DFT results

r²SCAN predicts that RuCoCu$_2$Al$_2$ in Fmm2 has a lattice constant a of 4.660 Å, a lattice parameter b of 8.709 Å, a cell parameter along the c axis of 7.741 Å, a D$_{calc}$ of 7.211 g cm⁻³ and an avg. NN distance r$_{NN}$ of 2.379 Å.
GGA-PBEsol gives Tl$_2$Te in P$\bar{3}$m1 (+1.5% (0001) biaxial strain) (remark: doubtful: it relaxed to a cell whose proportions differ from the given one's by over 8%) a strain energy of 1.524 meV/atom and an average in-plane stress (tensile positive) of 0.487 GPa.
Experimentally, C14H10 (P21) at ambient pressure has a volume of 10.09 Å³/atom (diffraction). rVV10 predicts that phenanthrene (C$_{14}$H$_{10}$) (under 1 GPa pressure) has an atomic volume of 8.9 Å3/atom.
PET-MAD-S 1.6+D3(BJ) (machine-learned potential) gives ScSeCl$_7$ in P1 a heat of formation of -1.31 eV per atom.
PBEsol+SOC gives Ru$_6$PtNi$_2$ in P$\bar{3}$m1 a density of states N(E) averaged over approximately E$_F$ ± 0.2 eV of 1.272 states/eV per atom.
r²SCAN gives Sr$_3$Mg$_2$Ag$_2$Bi$_4$ in P$\bar{3}$m1 (-2.4% (0001) biaxial strain) an out-of-plane strain ε$_⊥$ for the (0001) orientation of 1.637 %.
HSE06 gives MnCu$_{14}$Sn in P4/mmm a density of states N(E) averaged over approximately E$_F$ ± 0.4 eV of 0.222 states/eV per atom, a near-E$_F$ spin polarization of 0.39 % and a largest on-site spin moment of 4.384 Bohr magnetons.
OFR2 predicts that InAlS2 in I-42d (remark: doubtful: it includes the strain energy of another functional's geometry) has an energy per atom referenced to the I4/mcm structure of 131.6 meV/atom.
r²SCAN gives Sc$_3$AlO in Pm$\bar{3}$m (+3% biaxial strain parallel to (111), zero out-of-plane strain) an avg. NN distance r$_{NN}$ of 2.413 Å, a shortest O–neighbor distance in the first coordination shell of 2.234 Å and a maximum first-shell O–neighbour separation r$_{max}$ of 2.234 Å.
rSCAN predicts that NbRh2Cu3Al2 in P3m1 has a density of states N(E) averaged over approximately E$_F$ ± 0.2 eV of 0.455 states/eV per atom.
GGA-PBEsol gives In$_2$GaAl$_2$BAs$_6$ in P1 (Cm ordered phase, 50% dissimilar pairs) a ΔE relative to the Cm ordered structure (30% unlike pairs) of -1.048 meV/atom.
vdW-DF-cx gives Cs$_2$SrF$_4$ in I4/mmm a computed energy gap of 5.91 eV.